Relaxed structures from a DFT study of Bi on Se's site in GeSe2 (I-42d)

They can include metastable forms and reference structures, such as a clean host or a free molecule. Learned potentials proposed many of the starting structures, and made any amorphous part.

A periodic cell (BiGe32Se63, charge +3), relaxed in r2SCAN+rVV10:
96
Lattice="0 -11.5864 -9.6418 -11.5864 0 -9.6418 11.5864 0 -9.6418" pbc="T T T"
Se -1.559 -10.297 -25.292
Ge 2.913 -8.927 -24.286
Se 1.436 -10.23 -23.018
Se -1.373 -7.291 -23.005
Se -4.267 -10.163 -22.891
Ge -2.721 -11.574 -21.783
Ge -2.786 -5.817 -21.784
Se 4.39 -10.125 -20.621
Se 1.498 -7.285 -20.574
Se -1.367 -4.367 -20.579
Se -1.308 -10.15 -20.546
Se -4.255 -7.208 -20.549
Se -7.284 -10.119 -20.178
Ge 5.807 -11.571 -19.369
Ge 0.082 -5.799 -19.384
Ge 11.218 -11.169 -19.054
Se 7.229 -10.127 -18.154
Se 1.475 -4.27 -18.201
Se -1.586 -1.429 -18.163
Se -4.126 -10.188 -18.1
Se 1.55 -10.145 -18.131
Se 4.363 -7.27 -18.113
Se -7.042 -7.193 -18.136
Se -1.325 -7.223 -18.127
Se -4.265 -4.237 -18.09
Bi -8.722 -11.189 -17.664
Ge 11.264 -9.201 -17.315
Ge -0.05 -2.866 -17.058
Ge -5.56 -8.639 -16.999
Ge 0.116 -8.684 -16.942
Ge 5.792 -8.728 -16.9
Se -9.72 -8.326 -16.765
Ge 5.952 -3.087 -16.814
Se 4.306 -4.401 -15.759
Se 4.382 -10.17 -15.655
Se -1.332 -10.13 -15.744
Se 1.533 -7.254 -15.692
Se 7.246 -7.274 -15.715
Se -4.22 -7.219 -15.723
Se -1.373 -4.298 -15.743
Se 1.428 -1.433 -15.733
Se -6.857 -10.259 -15.649
Se -7.196 -4.253 -15.65
Se -4.348 -1.411 -15.627
Ge -2.749 -8.675 -14.539
Ge 2.95 -8.705 -14.476
Ge 8.692 -8.686 -14.507
Ge -2.862 -2.887 -14.521
Ge 2.974 -2.919 -14.494
Se -7.375 -7.233 -13.652
Se -4.277 -10.094 -13.409
Se 4.387 -1.401 -13.378
Se -1.363 -7.181 -13.341
Se -4.276 -4.357 -13.316
Se 7.335 -4.361 -13.302
Se -10.137 -4.293 -13.282
Se 1.503 -4.348 -13.298
Se -1.351 -1.529 -13.295
Se 1.446 -10.085 -13.224
Se 4.387 -7.303 -13.214
Se -7.31 -1.422 -13.059
Ge -8.719 -5.85 -12.204
Ge -2.858 -5.824 -12.102
Ge 2.956 -5.812 -12.055
Ge 2.931 -0.015 -12.096
Ge 2.846 -11.484 -11.968
Se -1.627 -10.007 -11.002
Se -4.346 -7.311 -11
Se -7.171 -4.48 -11.035
Se -4.229 -1.442 -11.011
Se 7.231 -1.425 -10.963
Se 1.454 -7.26 -10.892
Se 1.511 -1.47 -10.906
Se -1.445 -4.412 -10.811
Se 4.372 -4.349 -10.849
Se -10.19 -1.002 -10.38
Ge -5.773 -5.908 -9.749
Ge 5.961 -5.696 -9.713
Ge -5.52 -0.001 -9.725
Ge 0.103 -0.016 -9.667
Ge 0.018 -5.854 -9.63
Se -6.951 -1.701 -8.731
Se -4.302 -4.426 -8.567
Se -1.493 -7.315 -8.478
Se -1.33 -1.483 -8.486
Se 4.377 -1.417 -8.497
Se 1.496 -4.469 -8.402
Ge 0.093 -2.932 -7.259
Ge 5.822 -2.825 -7.251
Se -1.389 -4.355 -6.083
Se -4.295 -1.518 -6.059
Se 1.49 -1.432 -6.064
Ge -2.795 -2.931 -4.847
Ge 2.911 -2.842 -4.808
Se -1.395 -1.406 -3.692
Ge -2.917 -0.013 -2.542

A periodic cell (BiGe32Se63, charge +2, atomic moments summing to 0.7 μB), relaxed in r2SCAN+rVV10:
96
Lattice="0 -11.5864 -9.6418 -11.5864 0 -9.6418 11.5864 0 -9.6418" pbc="T T T"
Se -1.639 -10.203 -25.347
Se 1.445 -10.188 -23.006
Se -1.438 -7.273 -23.013
Se -4.37 -10.109 -22.859
Ge 2.89 -11.579 -21.701
Ge -2.855 -11.533 -21.744
Se 4.34 -10.099 -20.574
Se 1.476 -7.251 -20.6
Se -1.37 -4.336 -20.563
Se -1.402 -10.115 -20.532
Se -4.259 -7.195 -20.541
Se -7.546 -10.21 -20.159
Ge 0.069 -5.787 -19.368
Ge 0.026 -11.555 -19.302
Ge 5.795 -11.523 -19.343
Ge -5.65 -5.727 -19.323
Ge -11.456 -11.555 -19.213
Se -4.239 -10.176 -18.144
Se 1.492 -10.108 -18.134
Se 7.203 -10.057 -18.138
Se -7.077 -7.207 -18.103
Se -1.361 -7.201 -18.123
Se 4.327 -7.192 -18.141
Se 1.503 -4.34 -18.136
Se -4.253 -4.248 -18.127
Se -1.422 -1.445 -18.148
Bi -9.019 -10.975 -17.614
Ge 11.044 -9.029 -17.463
Ge -0.012 -2.929 -16.99
Ge -5.608 -8.651 -16.941
Ge 0.07 -8.657 -16.916
Ge 5.742 -8.652 -16.915
Ge 5.862 -3.011 -16.837
Se -9.78 -8.374 -16.692
Se -1.393 -10.103 -15.736
Se 4.338 -10.114 -15.689
Se -4.23 -7.21 -15.711
Se 1.485 -7.223 -15.663
Se 7.16 -7.207 -15.676
Se 4.314 -4.382 -15.688
Se -7.169 -4.254 -15.735
Se -1.378 -4.314 -15.664
Se -4.289 -1.384 -15.717
Se -6.869 -10.234 -15.574
Se 1.386 -1.462 -15.642
Ge -8.63 -8.872 -14.592
Ge 2.907 -8.683 -14.456
Ge 8.603 -8.664 -14.505
Ge -2.779 -8.649 -14.492
Ge -2.866 -2.851 -14.521
Ge 2.964 -2.905 -14.438
Se -7.317 -7.212 -13.559
Se -10.111 -4.329 -13.395
Se -4.236 -10.06 -13.265
Se -1.386 -7.176 -13.283
Se -4.302 -4.313 -13.332
Se 7.294 -4.312 -13.252
Se -7.227 -1.383 -13.284
Se -1.432 -1.428 -13.276
Se 4.366 -1.391 -13.294
Se 1.436 -10.102 -13.241
Se 4.323 -7.295 -13.151
Se 1.494 -4.331 -13.236
Ge -8.708 -5.812 -12.202
Ge -2.878 -5.758 -12.1
Ge 8.78 -5.779 -12.127
Ge -2.831 -11.519 -12.044
Ge 2.891 -5.819 -11.977
Se -4.356 -7.236 -10.978
Se -7.216 -4.406 -11.019
Se -10.24 -1.539 -10.972
Se -4.364 -1.402 -10.972
Se -1.451 -4.306 -10.883
Se 1.451 -1.433 -10.871
Se 7.268 -1.361 -10.888
Se -1.368 -10.117 -10.779
Se 1.353 -7.227 -10.8
Se 4.336 -4.364 -10.79
Ge -5.791 -5.818 -9.744
Ge -5.715 -0.005 -9.67
Ge -0.08 -5.749 -9.592
Se -7.117 -1.674 -8.657
Se -4.335 -4.364 -8.531
Se -1.422 -1.413 -8.468
Se 4.377 -1.398 -8.498
Se 1.426 -4.354 -8.413
Se -1.629 -6.96 -8.246
Ge 5.857 -2.81 -7.299
Ge 0.018 -2.847 -7.244
Se 1.485 -1.397 -6.079
Se -1.454 -4.258 -6.03
Se -4.378 -1.46 -6.047
Ge 2.938 -2.846 -4.897
Ge -2.88 -2.833 -4.803
Se -1.425 -1.371 -3.65
Ge 2.789 -0.079 -2.457

A periodic cell (BiGe16Se31, charge -1), relaxed in r2SCAN+rVV10 with forces of up to 0.12 eV/Å left:
48
Lattice="-11.5864 0 0 0 -11.5864 0 -5.7932 -5.7932 9.6418" pbc="T T T"
Ge -5.791 -5.799 0.022
Ge -11.642 -5.837 0.112
Se -1.494 -1.537 1.003
Se -4.379 -10.168 1.22
Se -7.237 -7.262 1.219
Se -7.234 -1.469 1.203
Bi -9.727 -10.24 1.319
Se -10.191 -4.354 1.26
Se -4.364 -4.375 1.265
Se -1.492 -7.219 1.368
Ge -11.603 -2.764 2.347
Ge -5.805 -8.705 2.433
Ge -11.566 -8.707 2.494
Ge -5.816 -2.915 2.453
Se -10.068 -12.835 3.378
Se -4.353 -13.025 3.607
Se -7.288 -4.32 3.633
Se -13.065 -10.165 3.668
Se -7.256 -10.09 3.712
Se -4.375 -7.295 3.665
Se -12.951 -4.221 3.662
Se -10.232 -7.193 3.816
Ge -2.912 -14.452 4.833
Ge -8.816 -14.429 4.776
Ge -2.933 -8.765 4.858
Ge -8.736 -8.628 4.913
Se -7.28 -13.057 6.013
Se -13.064 -7.246 5.958
Se -4.342 -4.352 5.993
Se -13.091 -13.049 6.114
Se -10.13 -10.165 6.073
Se -4.391 -10.184 6.093
Se -7.266 -7.25 6.123
Se -10.173 -4.33 6.08
Ge -14.521 -5.857 7.184
Ge -14.54 -11.61 7.326
Ge -8.683 -11.629 7.25
Ge -8.721 -5.756 7.273
Se -16.018 -7.309 8.257
Se -13.055 -16 8.396
Se -10.166 -13.051 8.448
Se -10.176 -7.269 8.429
Se -7.251 -15.939 8.454
Se -13.059 -10.153 8.493
Se -7.263 -10.204 8.494
Se -15.955 -13.081 8.566
Ge -17.349 -5.811 9.601
Ge -11.59 -5.829 9.628

A periodic cell (BiGe16Se31, charge -1), relaxed in r2SCAN+rVV10 with forces of up to 0.16 eV/Å left:
48
Lattice="-11.5864 0 0 0 -11.5864 0 -5.7932 -5.7932 9.6418" pbc="T T T"
Ge -5.798 -5.835 0.014
Ge -11.611 -5.841 0.064
Se -1.492 -1.57 1.048
Se -4.397 -10.172 1.203
Se -7.26 -7.266 1.225
Se -10.155 -4.355 1.207
Se -4.366 -4.41 1.249
Se -7.25 -1.502 1.192
Bi -9.713 -10.246 1.276
Se -1.453 -7.199 1.347
Ge -11.588 -2.824 2.347
Ge -11.511 -8.702 2.447
Ge -5.811 -8.708 2.43
Ge -5.813 -2.94 2.428
Se -10.06 -12.935 3.426
Se -4.357 -13.061 3.6
Se -13.025 -10.117 3.645
Se -4.367 -7.279 3.627
Se -7.267 -4.351 3.63
Se -12.966 -4.29 3.627
Se -7.218 -10.123 3.716
Se -10.175 -7.215 3.773
Ge -2.951 -8.771 4.824
Ge -8.772 -2.887 4.794
Ge -2.889 -2.9 4.803
Ge -8.711 -8.667 4.894
Se -7.267 -13.09 6.036
Se -13.082 -7.303 5.981
Se -4.314 -4.367 5.993
Se -13.07 -13.049 6.053
Se -10.113 -10.185 6.068
Se -4.378 -10.222 6.053
Se -7.268 -7.267 6.118
Se -10.155 -4.341 6.065
Ge -14.505 -5.866 7.199
Ge -14.525 -11.636 7.289
Ge -8.679 -11.649 7.26
Ge -8.734 -5.795 7.277
Se -15.976 -7.319 8.308
Se -12.999 -16.015 8.367
Se -7.24 -15.997 8.443
Se -13.031 -10.181 8.445
Se -15.931 -13.107 8.531
Se -10.145 -13.078 8.468
Se -7.244 -10.202 8.459
Se -10.159 -7.317 8.454
Ge -11.592 -5.863 9.627
Ge -17.35 -5.837 9.637

A periodic cell (BiGe32Se63, atomic moments summing to 0.7 μB), relaxed in r2SCAN+rVV10:
96
Lattice="0 -11.5864 -9.6418 -11.5864 0 -9.6418 11.5864 0 -9.6418" pbc="T T T"
Se -1.431 -10.088 -25.305
Ge -2.908 -8.704 -24.098
Ge 2.885 -8.584 -24.017
Se -4.359 -10.147 -22.889
Se 1.469 -10.116 -22.885
Se -1.483 -7.246 -22.886
Ge -2.903 -11.584 -21.698
Ge 2.894 -11.579 -21.683
Se -7.271 -10.212 -20.548
Se 4.339 -10.151 -20.466
Se -1.461 -10.147 -20.486
Se -4.368 -7.234 -20.496
Se 1.454 -7.201 -20.486
Se -1.471 -4.35 -20.491
Ge -0.008 -11.585 -19.284
Ge -0.01 -5.776 -19.286
Se -1.433 -1.477 -18.163
Se -4.377 -10.131 -18.074
Se 1.43 -10.133 -18.085
Se 7.243 -10.135 -18.08
Se -7.247 -7.231 -18.054
Se -1.44 -7.239 -18.089
Se 4.358 -7.234 -18.077
Se -4.363 -4.355 -18.096
Se 1.427 -4.344 -18.066
Bi -9.605 -10.205 -18.02
Ge -5.785 -8.658 -16.856
Ge -0.003 -8.683 -16.877
Ge 5.803 -8.685 -16.878
Ge -0.037 -2.891 -16.898
Ge 5.784 -2.896 -16.868
Ge -11.492 -8.649 -16.819
Se -1.456 -10.12 -15.675
Se 4.339 -10.123 -15.693
Se -4.328 -7.229 -15.667
Se 1.446 -7.243 -15.677
Se -7.23 -4.357 -15.702
Se -1.448 -4.342 -15.664
Se 4.305 -4.323 -15.69
Se -4.332 -1.466 -15.689
Se 1.395 -1.445 -15.658
Se -7.239 -10.05 -15.583
Se 7.225 -7.25 -15.645
Se -10.198 -7.138 -15.474
Ge -2.89 -8.68 -14.456
Ge 2.896 -8.689 -14.481
Ge -8.667 -2.917 -14.495
Ge -2.896 -2.899 -14.467
Ge 2.875 -2.884 -14.461
Ge 8.672 -2.892 -14.467
Se -4.343 -10.118 -13.264
Se 1.469 -10.144 -13.275
Se -1.453 -7.228 -13.26
Se 4.327 -7.239 -13.264
Se -10.098 -4.341 -13.261
Se 1.438 -4.344 -13.253
Se 7.235 -4.342 -13.262
Se -7.212 -1.444 -13.348
Se 4.321 -1.444 -13.261
Se -7.208 -7.22 -13.162
Se -4.333 -4.339 -13.249
Se -1.468 -1.454 -13.25
Ge -2.903 -11.574 -12.06
Ge 2.88 -5.805 -12.053
Ge 8.671 -5.793 -12.054
Ge -8.666 -5.754 -12.015
Ge -2.886 -5.784 -12.046
Se -10.207 -1.552 -11.044
Se -1.43 -10.187 -10.854
Se 1.439 -1.435 -10.851
Se 7.222 -1.437 -10.877
Se -4.325 -7.218 -10.831
Se 1.411 -7.238 -10.846
Se 4.307 -4.36 -10.83
Se -7.227 -4.322 -10.802
Se -1.437 -4.343 -10.849
Se -4.345 -1.442 -10.846
Ge 5.777 -5.794 -9.651
Ge -11.504 -0.047 -9.694
Ge -5.791 -0.007 -9.652
Ge -5.781 -5.787 -9.627
Ge -0.023 -5.794 -9.615
Ge 5.807 0 -9.64
Se -1.415 -7.218 -8.358
Se -4.35 -4.336 -8.419
Se 1.434 -4.333 -8.449
Se -7.243 -1.445 -8.45
Se -1.438 -1.445 -8.426
Se 4.358 -1.447 -8.442
Ge -0.006 -2.904 -7.227
Ge 5.798 -2.899 -7.246
Se -1.465 -4.335 -6.025
Se 1.453 -1.474 -6.03
Se -4.368 -1.45 -6.024
Se -1.478 -1.44 -3.638
Ge 2.87 -0.093 -2.488

A periodic cell (BiGe32Se63, charge +3), relaxed in r2SCAN+rVV10:
96
Lattice="0 -11.5864 -9.6418 -11.5864 0 -9.6418 11.5864 0 -9.6418" pbc="T T T"
Se -1.603 -10.235 -25.302
Ge 2.857 -8.84 -24.211
Se 1.417 -10.212 -22.968
Se -1.413 -7.236 -22.955
Se -4.281 -10.133 -22.893
Ge -2.74 -11.535 -21.771
Ge 2.886 -11.58 -21.674
Ge 8.65 -11.565 -21.705
Ge -2.842 -5.794 -21.719
Se -1.359 -10.116 -20.494
Se 4.338 -10.109 -20.537
Se 1.472 -7.264 -20.51
Se -4.304 -7.204 -20.5
Se -1.421 -4.346 -20.507
Se -7.305 -10.084 -20.17
Ge -5.528 -11.521 -19.365
Ge 0.054 -11.57 -19.258
Ge 5.757 -11.556 -19.294
Ge 5.794 -5.858 -19.33
Ge 0.037 -5.79 -19.335
Ge -5.704 -5.724 -19.297
Ge 11.255 -11.094 -18.969
Se 1.451 -4.258 -18.175
Se 1.505 -10.12 -18.077
Se 7.182 -10.102 -18.094
Se -7.13 -7.207 -18.076
Se -1.381 -7.205 -18.078
Se 4.331 -7.214 -18.063
Se -1.574 -1.354 -18.093
Se -4.164 -10.146 -18.047
Se -4.327 -4.266 -18.048
Bi -8.753 -11.283 -17.667
Ge 11.36 -9.077 -17.183
Ge -0.068 -2.851 -17.034
Ge 0.062 -8.663 -16.893
Ge 5.752 -8.685 -16.855
Ge -5.631 -8.627 -16.937
Ge 5.936 -3.05 -16.731
Se -9.987 -7.799 -16.296
Se -1.384 -10.1 -15.681
Se -4.281 -7.208 -15.661
Se 7.212 -7.223 -15.69
Se 4.278 -4.376 -15.72
Se -1.395 -4.27 -15.712
Se 1.424 -1.421 -15.708
Se -6.961 -10.212 -15.608
Se 4.331 -10.132 -15.624
Se 1.475 -7.221 -15.65
Se -7.233 -4.246 -15.592
Se -4.38 -1.399 -15.613
Ge -2.807 -8.651 -14.471
Ge 8.673 -8.63 -14.486
Ge -2.891 -2.861 -14.493
Ge 2.904 -8.665 -14.44
Ge 2.966 -2.892 -14.434
Se -7.351 -7.251 -13.497
Se -4.306 -10.071 -13.302
Se -1.403 -7.156 -13.293
Se -4.302 -4.324 -13.275
Se 1.482 -4.311 -13.259
Se -1.373 -1.496 -13.281
Se 4.362 -1.382 -13.294
Se 1.42 -10.055 -13.173
Se 4.351 -7.262 -13.193
Se -10.167 -4.3 -13.236
Se 7.299 -4.309 -13.23
Se -7.335 -1.413 -13.036
Ge -8.732 -5.834 -12.141
Ge -2.884 -5.784 -12.053
Ge 2.929 -5.778 -12.016
Ge 2.838 -11.463 -11.947
Se -7.199 -4.446 -10.972
Se -4.247 -1.404 -10.991
Se -1.65 -9.95 -10.89
Se -4.345 -7.267 -10.909
Se 1.421 -7.205 -10.851
Se 7.212 -1.41 -10.859
Se -1.468 -4.354 -10.787
Se 4.342 -4.324 -10.796
Se 1.468 -1.449 -10.836
Se -10.211 -0.978 -10.35
Ge -0.007 -5.789 -9.597
Se -6.951 -1.666 -8.715
Se -1.486 -7.294 -8.474
Se -4.326 -4.342 -8.527
Se 1.454 -4.378 -8.375
Se -1.398 -1.43 -8.431
Se 4.329 -1.416 -8.438
Ge 0.037 -2.871 -7.21
Ge 5.782 -2.832 -7.211
Se -1.428 -4.307 -6.026
Se -4.324 -1.472 -5.978
Se 1.455 -1.398 -6.005
Ge -2.815 -2.884 -4.763
Ge 2.865 -2.834 -4.764
Se -1.416 -1.362 -3.596

A periodic cell (BiGe32Se63, charge +3), relaxed in r2SCAN+rVV10:
96
Lattice="0 -11.5864 -9.6418 -11.5864 0 -9.6418 11.5864 0 -9.6418" pbc="T T T"
Se -1.658 -10.286 -25.204
Ge 2.823 -8.795 -24.213
Ge -2.949 -8.681 -24.038
Se 1.421 -10.195 -22.962
Se -1.422 -7.296 -22.882
Se -4.305 -10.199 -22.818
Ge 2.911 -11.585 -21.706
Ge -2.821 -5.776 -21.714
Ge 2.872 -5.845 -21.738
Se -1.364 -10.15 -20.467
Se 4.345 -10.12 -20.53
Se -6.867 -10.008 -20.545
Se 1.45 -7.271 -20.506
Se -4.325 -7.189 -20.509
Se -1.422 -4.348 -20.468
Ge 5.757 -11.568 -19.29
Ge 5.79 -5.856 -19.286
Ge 0.056 -5.78 -19.293
Ge 11.247 -11.094 -18.88
Bi -8.733 -9.107 -18.513
Se 1.468 -4.247 -18.157
Se -4.132 -10.088 -18.075
Se 1.516 -10.122 -18.065
Se 7.189 -10.149 -18.055
Se 4.331 -7.266 -18.059
Se -1.378 -7.216 -18.063
Se -1.509 -1.403 -18.101
Se -4.32 -4.287 -17.993
Se -6.974 -7.007 -17.806
Ge 11.204 -9.124 -17.141
Ge 0.066 -8.673 -16.88
Ge -0.002 -2.853 -16.926
Ge -5.537 -8.7 -16.804
Ge 5.76 -8.711 -16.839
Ge 5.928 -2.978 -16.826
Se -10.209 -7.7 -16.17
Se -7.295 -10.166 -15.986
Se -1.454 -4.293 -15.731
Se 4.348 -4.347 -15.702
Se 1.43 -1.446 -15.662
Se 4.342 -10.157 -15.593
Se -1.338 -10.128 -15.636
Se 7.197 -7.266 -15.614
Se 1.476 -7.213 -15.649
Se -4.358 -1.393 -15.563
Se -4.253 -7.247 -15.521
Se -7.197 -4.216 -15.511
Ge 2.895 -8.676 -14.465
Ge 2.935 -2.883 -14.489
Ge -2.752 -8.708 -14.389
Ge -2.871 -2.877 -14.449
Ge -8.739 -2.832 -14.345
Se -7.34 -7.266 -13.479
Se -4.296 -10.113 -13.273
Se 7.31 -4.34 -13.253
Se 4.358 -1.396 -13.319
Se 1.421 -10.049 -13.165
Se 4.36 -7.292 -13.195
Se -1.382 -7.17 -13.233
Se -10.163 -4.363 -13.244
Se -4.291 -4.334 -13.226
Se 1.489 -4.344 -13.241
Se -1.38 -1.512 -13.21
Se -7.378 -1.442 -12.923
Ge 2.957 -5.781 -12.054
Ge -2.887 -5.805 -12.008
Ge -2.78 -0.024 -12.022
Ge 8.662 -0.017 -12.032
Ge 2.907 -11.35 -11.909
Se -1.585 -9.992 -10.893
Se -4.373 -7.275 -10.897
Se -7.224 -4.437 -10.902
Se 1.484 -1.443 -10.854
Se 1.417 -7.259 -10.806
Se -1.382 -4.404 -10.792
Se 4.29 -4.298 -10.792
Se -4.246 -1.471 -10.831
Se 7.22 -1.437 -10.825
Se -9.747 -0.382 -9.803
Ge 5.926 -5.627 -9.733
Ge 0.078 0.001 -9.605
Ge -0.053 -5.827 -9.469
Ge -5.567 -0.039 -9.547
Se -4.302 -4.431 -8.459
Se -1.596 -7.269 -8.387
Se -7.057 -1.466 -8.398
Se -1.363 -1.456 -8.412
Se 4.336 -1.444 -8.433
Se 1.466 -4.409 -8.334
Ge 0.056 -2.881 -7.163
Ge 5.797 -2.804 -7.162
Se -1.387 -4.325 -5.973
Se -4.276 -1.483 -5.987
Se 1.477 -1.396 -5.977
Ge -2.808 -2.88 -4.762
Se -1.399 -1.401 -3.544

A periodic cell (BiGe16Se31, charge +3), relaxed in r2SCAN+rVV10 with forces of up to 0.12 eV/Å left:
48
Lattice="-11.5864 0 0 0 -11.5864 0 -5.7932 -5.7932 9.6418" pbc="T T T"
Ge -5.739 -5.805 0.039
Ge -11.665 -5.782 0.153
Se -7.204 -1.51 0.89
Se -1.447 -1.376 0.958
Se -4.319 -10.123 1.176
Se -4.347 -4.268 1.195
Se -7.166 -7.245 1.3
Se -10.174 -4.358 1.299
Se -1.681 -7.121 1.379
Bi -9.132 -10.9 1.553
Ge -11.674 -2.784 2.244
Ge -5.801 -2.848 2.39
Ge -5.731 -8.708 2.459
Se -9.881 -8.056 2.892
Ge -12.218 -8.072 3.232
Se -4.371 -12.929 3.52
Se -10.279 -12.839 3.542
Se -7.347 -4.215 3.522
Se -13.025 -4.158 3.594
Se -13.076 -10.195 3.767
Se -7.005 -10.207 3.839
Se -4.31 -7.359 3.757
Ge -8.716 -14.32 4.745
Ge -2.963 -14.375 4.761
Ge -8.656 -8.798 4.891
Ge -3.089 -8.953 5.002
Se -13.013 -7.378 5.863
Se -7.297 -7.142 5.854
Se -10.164 -4.251 5.879
Se -4.383 -4.323 5.869
Se -7.261 -12.949 5.985
Se -13.131 -13.017 6.071
Se -10.165 -10.144 6.095
Se -4.493 -10.263 6.315
Ge -14.532 -5.774 7.038
Ge -8.659 -5.631 7.11
Ge -8.696 -11.588 7.295
Ge -14.575 -11.732 7.428
Se -16 -7.287 8.087
Se -10.191 -7.071 8.238
Se -7.142 -15.884 8.348
Se -10.107 -13.067 8.484
Se -13.089 -10.246 8.527
Se -7.28 -10.153 8.517
Se -13.335 -15.885 8.598
Se -16.059 -13.136 8.656
Ge -11.548 -17.252 9.529
Ge -17.207 -5.76 9.534

A periodic cell (BiGe16Se31, atomic moments summing to 0.7 μB), relaxed in r2SCAN+rVV10:
48
Lattice="-11.5864 0 0 0 -11.5864 0 -5.7932 -5.7932 9.6418" pbc="T T T"
Ge -0.026 -5.78 0.025
Se -1.426 -1.47 1.108
Se -4.39 -10.158 1.212
Se -7.241 -7.242 1.231
Se -4.373 -4.354 1.218
Se -10.145 -4.331 1.201
Se -7.253 -1.484 1.17
Bi -9.604 -10.227 1.274
Se -1.433 -7.217 1.258
Ge -11.517 -8.666 2.426
Ge -5.792 -8.681 2.433
Ge -11.612 -2.881 2.369
Ge -5.806 -2.902 2.423
Se -10.191 -13.008 3.61
Se -4.352 -13.032 3.595
Se -13.034 -10.139 3.56
Se -4.341 -7.272 3.639
Se -13.037 -4.319 3.601
Se -7.279 -4.313 3.625
Se -7.227 -10.077 3.728
Se -10.212 -7.163 3.778
Ge -8.718 -14.44 4.821
Ge -2.885 -8.757 4.797
Ge -2.903 -2.891 4.802
Ge -8.733 -8.608 4.893
Se -13.055 -13.06 6.045
Se -7.265 -13.018 6.028
Se -4.334 -10.2 6.008
Se -10.139 -10.14 6.037
Se -13.028 -7.277 5.961
Se -4.337 -4.358 5.987
Se -7.262 -7.224 6.097
Se -10.146 -4.294 6.054
Ge -14.521 -5.892 7.142
Ge -14.5 -11.627 7.247
Ge -8.7 -11.578 7.25
Ge -8.69 -5.729 7.257
Se -16.015 -7.35 8.219
Se -13.088 -16.007 8.381
Se -15.985 -13.043 8.449
Se -10.143 -13.032 8.449
Se -13.065 -10.168 8.447
Se -7.253 -10.135 8.44
Se -10.135 -7.212 8.43
Se -7.214 -15.94 8.46
Ge -11.597 -11.589 9.64
Ge -17.289 -5.837 9.575
Ge -11.606 -5.812 9.628

A periodic cell (BiGe16Se31, charge +3), relaxed in HSE06:
48
Lattice="-11.5864 0 0 0 -11.5864 0 -5.7932 -5.7932 9.6418" pbc="T T T"
Ge -0.109 -5.826 0.041
Ge -5.681 -5.74 0.042
Ge -0.487 -11.119 0.25
Se -6.92 -1.579 0.918
Se -1.721 -1.383 1.089
Se -1.585 -7.263 1.241
Se -10.313 -4.295 1.208
Se -4.231 -4.29 1.235
Se -4.171 -10.121 1.276
Se -7.06 -7.203 1.304
Bi -8.729 -11.127 1.654
Ge -11.989 -9.149 2.024
Ge -11.787 -2.784 2.255
Ge -5.592 -8.632 2.458
Se -9.758 -8.345 2.521
Ge -5.675 -2.946 2.515
Se -7.399 -4.248 3.437
Se -10.303 -12.907 3.514
Se -13.073 -4.198 3.632
Se -4.409 -13 3.749
Se -13.114 -10.17 3.828
Se -6.9 -10.226 3.766
Se -4.262 -7.201 3.754
Ge -8.761 -14.382 4.695
Ge -8.726 -8.882 4.67
Ge -14.514 -14.424 4.919
Ge -14.473 -8.625 5.027
Se -7.397 -7.175 5.614
Se -10.247 -4.315 5.741
Se -7.335 -12.936 5.877
Se -10.206 -10.14 5.973
Se -4.388 -4.269 6.134
Se -13.081 -13.058 6.182
Se -4.317 -10.024 6.282
Se -13.117 -7.172 6.346
Ge -8.745 -5.71 6.924
Ge -8.748 -11.574 7.204
Ge -14.498 -11.59 7.386
Ge -14.57 -5.638 7.41
Se -7.402 -15.788 8.149
Se -10.126 -7.113 8.213
Se -10.176 -13.007 8.39
Se -7.289 -10.181 8.411
Se -15.989 -13.029 8.539
Se -13.03 -10.165 8.567
Se -13.137 -15.819 8.797
Se -16.009 -6.697 9.043
Ge -11.344 -17.241 9.572

A periodic cell (BiGe16Se31, charge +1), relaxed in HSE06:
48
Lattice="-11.5864 0 0 0 -11.5864 0 -5.7932 -5.7932 9.6418" pbc="T T T"
Ge -5.904 -11.494 0.089
Se -1.552 -1.497 1.095
Se -4.412 -10.107 1.249
Se -1.28 -7.344 1.175
Se -7.202 -7.18 1.234
Se -4.325 -4.353 1.198
Se -10.18 -4.304 1.189
Se -7.204 -1.571 1.155
Bi -9.556 -10.851 1.562
Ge -11.726 -2.924 2.308
Ge -11.325 -8.729 2.36
Ge -5.748 -2.945 2.434
Ge -5.75 -8.572 2.456
Se -4.337 -13.074 3.634
Se -10.358 -12.987 3.607
Se -12.928 -10.053 3.556
Se -4.241 -7.203 3.623
Se -13.039 -4.36 3.628
Se -7.335 -4.279 3.569
Se -10.153 -7.146 3.686
Se -7.177 -9.952 3.752
Ge -8.693 -14.354 4.762
Ge -14.376 -8.665 4.794
Ge -14.486 -2.932 4.842
Ge -8.727 -8.543 4.905
Se -7.257 -12.923 5.942
Se -4.219 -10.184 5.923
Se -10.136 -10.099 6
Se -13.012 -7.162 6.045
Se -4.386 -4.338 6.03
Se -10.133 -4.209 5.98
Se -13.011 -13.144 6.065
Se -7.301 -7.167 6.15
Ge -14.416 -11.615 7.191
Ge -8.697 -11.534 7.21
Ge -14.644 -5.908 7.193
Ge -8.709 -5.622 7.244
Se -16.123 -7.44 8.145
Se -15.928 -12.991 8.379
Se -10.115 -12.995 8.412
Se -13.02 -10.159 8.414
Se -7.227 -10.148 8.424
Se -10.291 -6.999 8.36
Se -7.182 -15.933 8.512
Se -13.543 -16.006 8.799
Ge -5.779 -5.969 9.547
Ge -11.56 -11.567 9.617
Ge -5.778 -11.584 9.614
